| crystal | symmetry | case | functional | remark | result | experimental value |
|---|---|---|---|---|---|---|
| CdInSbTe | R3m | temperature: 300 | HSE06 | - | HSE06 BTE lattice thermal conductivity κ_L in the best-conducting direction at room temperature 6.72 W m⁻¹ K⁻¹; orientation-averaged phonon thermal conductivity at room temperature excluding phonon-isotope scattering (BTE with the HSE06 hybrid functional) 6.61 W m⁻¹ K⁻¹; Γ_4ph/Γ_total of heat-carrying modes (300 K, BTE, HSE06) 18.6 %; HSE06 BTE mean free path Λ_50 at 50% thermal conductivity accumulation at room temperature 138.6 nm; phonon thermal conductivity along a at room temperature from the BTE with HSE06 force constants 6.72 W m⁻¹ K⁻¹; κ_ph,b (300 K, HSE06 BTE) 6.72 W m⁻¹ K⁻¹ | - |
| ordered HgTe0.75S0.25 | P-43m, cubic | temperature: 300 | HSE06 | without scattering by electrons | HSE06 BTE lattice thermal conductivity κ_L in the best-conducting direction at room temperature 0.39 W m⁻¹ K⁻¹; orientation-averaged phonon thermal conductivity at room temperature excluding phonon-isotope scattering (BTE with the HSE06 hybrid functional) 0.39 W m⁻¹ K⁻¹; phonon thermal conductivity along a at room temperature from the BTE with HSE06 force constants 0.39 W m⁻¹ K⁻¹; κ_ph,b (300 K, HSE06 BTE) 0.39 W m⁻¹ K⁻¹; lattice thermal conductivity along the c axis at room temperature (BTE, HSE06) 0.39 W m⁻¹ K⁻¹ | - |
| ZrMoN2 | P63/mmc, hexagonal | temperature: 300 | HSE06 | without scattering by electrons; metallic, and in good metals electrons carry most of the heat; the lattice part leaves out scattering by electrons, so may be too high | HSE06 BTE lattice thermal conductivity κ_L in the best-conducting direction at room temperature 80.30 W m⁻¹ K⁻¹; orientation-averaged phonon thermal conductivity at room temperature excluding phonon-isotope scattering (BTE with the HSE06 hybrid functional) 97.57 W m⁻¹ K⁻¹; phonon thermal conductivity along a at room temperature from the BTE with HSE06 force constants 80.30 W m⁻¹ K⁻¹; κ_ph,b (300 K, HSE06 BTE) 80.30 W m⁻¹ K⁻¹; lattice thermal conductivity along the c axis at room temperature (BTE, HSE06) 41.43 W m⁻¹ K⁻¹ | - |
| Al2GeTe | I-42d, tetragonal | - | HSE06 | - | HSE06 BTE lattice thermal conductivity κ_L in the best-conducting direction at room temperature 23.00 W m⁻¹ K⁻¹ | - |
| MgZr2O5 | Cmcm | temperature: 300 | HSE06 | - | HSE06 BTE lattice thermal conductivity κ_L in the best-conducting direction at room temperature 10.16 W m⁻¹ K⁻¹; orientation-averaged phonon thermal conductivity at room temperature excluding phonon-isotope scattering (BTE with the HSE06 hybrid functional) 9.47 W m⁻¹ K⁻¹; Γ_4ph/Γ_total of heat-carrying modes (300 K, BTE, HSE06) 7.9 %; HSE06 BTE mean free path Λ_50 at 50% thermal conductivity accumulation at room temperature 73.5 nm; phonon thermal conductivity along a at room temperature from the BTE with HSE06 force constants 10.16 W m⁻¹ K⁻¹; κ_ph,b (300 K, HSE06 BTE) 8.00 W m⁻¹ K⁻¹ | - |
| AlSe (aluminum monoselenide) | R3m, rhombohedral | temperature: 300 | HSE06+D3 | - | HSE06 BTE lattice thermal conductivity κ_L in the best-conducting direction at room temperature 31.26 W m⁻¹ K⁻¹; orientation-averaged phonon thermal conductivity at room temperature excluding phonon-isotope scattering (BTE with the HSE06 hybrid functional) 24.32 W m⁻¹ K⁻¹; Γ_4ph/Γ_total of heat-carrying modes (300 K, BTE, HSE06) 10.8 %; HSE06 BTE mean free path Λ_50 at 50% thermal conductivity accumulation at room temperature 81.7 nm; phonon thermal conductivity along a at room temperature from the BTE with HSE06 force constants 31.26 W m⁻¹ K⁻¹; κ_ph,b (300 K, HSE06 BTE) 31.26 W m⁻¹ K⁻¹ | - |
| dolomite calcium magnesium carbonate | R-3, rhombohedral | temperature: 300 | HSE06 | - | HSE06 BTE lattice thermal conductivity κ_L in the best-conducting direction at room temperature 7.38 W m⁻¹ K⁻¹; orientation-averaged phonon thermal conductivity at room temperature excluding phonon-isotope scattering (BTE with the HSE06 hybrid functional) 7.03 W m⁻¹ K⁻¹; Γ_4ph/Γ_total of heat-carrying modes (300 K, BTE, HSE06) 14.5 %; HSE06 BTE mean free path Λ_50 at 50% thermal conductivity accumulation at room temperature 16.1 nm; phonon thermal conductivity along a at room temperature from the BTE with HSE06 force constants 7.38 W m⁻¹ K⁻¹; κ_ph,b (300 K, HSE06 BTE) 7.38 W m⁻¹ K⁻¹ | thermal conductivity = 4.7 W/(m K) (dolomite, single crystal, in the basal plane, 298 K) |
| scheelite-type calcium molybdate | I41/a, tetragonal | temperature: 300 | HSE06 | - | HSE06 BTE lattice thermal conductivity κ_L in the best-conducting direction at room temperature 3.00 W m⁻¹ K⁻¹; orientation-averaged phonon thermal conductivity at room temperature excluding phonon-isotope scattering (BTE with the HSE06 hybrid functional) 2.93 W m⁻¹ K⁻¹; Γ_4ph/Γ_total of heat-carrying modes (300 K, BTE, HSE06) 7.8 %; HSE06 BTE mean free path Λ_50 at 50% thermal conductivity accumulation at room temperature 9.2 nm; phonon thermal conductivity along a at room temperature from the BTE with HSE06 force constants 3.00 W m⁻¹ K⁻¹; κ_ph,b (300 K, HSE06 BTE) 3.00 W m⁻¹ K⁻¹ | thermal conductivity = 3.95 W/(m K) (in the basal plane, 295 K, quoted from Flournoy and Brixner 1965) |
| MnCrF5 | C2/c, monoclinic | temperature: 300 | HSE06 | without scattering by spins | HSE06 BTE lattice thermal conductivity κ_L in the best-conducting direction at room temperature 3.16 W m⁻¹ K⁻¹; orientation-averaged phonon thermal conductivity at room temperature excluding phonon-isotope scattering (BTE with the HSE06 hybrid functional) 2.24 W m⁻¹ K⁻¹; phonon thermal conductivity along a at room temperature from the BTE with HSE06 force constants 3.03 W m⁻¹ K⁻¹; κ_ph,b (300 K, HSE06 BTE) 1.42 W m⁻¹ K⁻¹; lattice thermal conductivity along the c axis at room temperature (BTE, HSE06) 2.13 W m⁻¹ K⁻¹ | - |
| SrYScTe4 | P2/m, monoclinic | - | HSE06 | - | HSE06 BTE lattice thermal conductivity κ_L in the best-conducting direction at room temperature 3.22 W m⁻¹ K⁻¹ | - |
| BeZnPb2As4 | I-4 | temperature: 300 | HSE06 | k-mesh untested | HSE06 BTE lattice thermal conductivity κ_L in the best-conducting direction at room temperature 10.94 W m⁻¹ K⁻¹; orientation-averaged phonon thermal conductivity at room temperature excluding phonon-isotope scattering (BTE with the HSE06 hybrid functional) 10.41 W m⁻¹ K⁻¹; phonon thermal conductivity along a at room temperature from the BTE with HSE06 force constants 10.94 W m⁻¹ K⁻¹; κ_ph,b (300 K, HSE06 BTE) 10.94 W m⁻¹ K⁻¹; lattice thermal conductivity along the c axis at room temperature (BTE, HSE06) 9.03 W m⁻¹ K⁻¹ | - |
| K2PdAs2 | Cmcm | temperature: 300 | HSE06 | - | HSE06 BTE lattice thermal conductivity κ_L in the best-conducting direction at room temperature 0.84 W m⁻¹ K⁻¹; orientation-averaged phonon thermal conductivity at room temperature excluding phonon-isotope scattering (BTE with the HSE06 hybrid functional) 0.69 W m⁻¹ K⁻¹; Γ_4ph/Γ_total of heat-carrying modes (300 K, BTE, HSE06) 14.5 %; HSE06 BTE mean free path Λ_50 at 50% thermal conductivity accumulation at room temperature 11.1 nm; phonon thermal conductivity along a at room temperature from the BTE with HSE06 force constants 0.61 W m⁻¹ K⁻¹; κ_ph,b (300 K, HSE06 BTE) 0.63 W m⁻¹ K⁻¹ | - |